Simulation summary

According to DFT-LDA, LiNiAl2 (space group Fm-3m) (at 2 GPa) has a volume of 11.8 Å^3/atom.
At the PET-OMAD-S (machine-learned potential) level, tetragonal potassium bifluoride (space group I4/mcm, no. 140) (-1.2% equibiaxial strain in (110)) shows a strain-induced change in total energy of 0.725 meV/atom and an average in-plane stress (σxx + σyy)/2 (tensile > 0) of -0.737 GPa.
According to MS2, rhombohedral nickel oxide (space group R-3m, no. 166) has a largest local magnetic moment (spin contribution) of 1.573 μB. Measurements on it find an ordered moment of 2 μB (rhombohedral, for Ni, neutron diffraction).
At the DFT (PBE) level, tetragonal NbWO₅ (niobium tungsten oxide) (space group I4mm, no. 107) shows a volume of 18.7 Å^3/atom.
At the PET-OMAD-S (machine-learned potential) level, trigonal W-Nb-Rh-Al compound WNbRh₃Al₇ (space group P312, no. 149) shows a volume of 14.8 Å^3/atom.
At the EAM (force field) level, hcp gold (+1.6% equibiaxial strain in (11-20)) shows a strain-induced change in total energy of 4.912 meV/atom and an average in-plane stress (σxx + σyy)/2 (tensile > 0) of 3.027 GPa.
At the r2SCAN+D3(BJ) level, rhombohedral Zn₂AsI (space group R3m, no. 160) shows a hole effective mass (harmonic mean over directions) of 0.190 m0.
According to DFT (PBEsol), trigonal HfTi₂N₃ (hafnium titanium nitride) (space group P-3m1, no. 164) (+0.8% equibiaxial strain in (11-20)) has a cell length a of 3.075 Å, a c of 7.475 Å, a density of 8.637 g/cm3, an average nearest-neighbor distance of 2.146 Å, a distance from hafnium to the closest atom in its first coordination shell of 2.203 Å and a maximum first-shell Hf–neighbour separation r_max of 2.213 Å.
At the PET-OMAD-S (machine-learned potential) level, CsKF2 (space group R-3m) (at 2 GPa) shows an elastic modulus C44 of 22.34 GPa, a νH of 0.314, a longitudinal sound velocity vl (polycrystalline) of 3.722 km/s, a transverse wave speed cT in a polycrystalline solid of 1.939 km/s and a Debye temperature (elastic) of 234.4 K.
According to GW (G₀W₀@PBEsol), 2H delafossite copper gallium oxide has a computed lowest direct band-gap energy E_dir of 3.025 eV. In the lab, CuGaO2 (Pna21) shows a band gap of 1.47 eV (powder, diffuse reflectance absorption edge).
At the MACE-MPA-0 (machine-learned potential) level, BaMgOS (space group R3m) shows a volume of 20.3 Å^3/atom.
According to DFT-LDA, monoclinic Al₃B₃N₄As₂ (space group Cm, no. 8) has a computed bandgap of 0.00 eV.